Q: What does r2SCANh give for Cu₂Rb₂S₄Ti in P4₂/mcm, No. 132?
A: The theoretical direct band gap is 2.85 eV.

Q: What does SCAN give for ulexite (NaCaB₅O₆(OH)₆·5H₂O)?
A: The theoretical direct band gap is 5.86 eV.

Q: What does optB88-vdW give for Ba₃Gd₂P₄S₁₆ in Pbcn, No. 60?
A: The theoretical direct band gap is 1.32 eV.

In experiments on BrK (Fm-3m), the band gap is 7.3 eV (300 K).
Task: estimate the HSE06+D3 result for B1 BrK.
Answer: theoretical direct band gap 5.76 eV

Experiment gives AgAlTe2 (I-42d) a band gap of 2.3 eV.
Q: What does HSE06 give for chalcopyrite AgAlTe₂?
A: The theoretical direct band gap is 2.08 eV.

Task: estimate the HSE06+D3 result for BiCuOSe in P4/nmm, No. 129.
Answer: theoretical direct band gap 1.55 eV

Q: What does LC-ωPBE give for bytízite (Cu₃SbSe₃) (single point on the r2SCAN geometry)?
A: The theoretical direct band gap is 5.74 eV.

Measurements on In2Li2Se6Si (Cc) find a band gap of 2.54 eV (powder).
Q: What does PBE0 give for In₂Li₂Se₆Si in Cc, No. 9?
A: The theoretical direct band gap is 3.18 eV.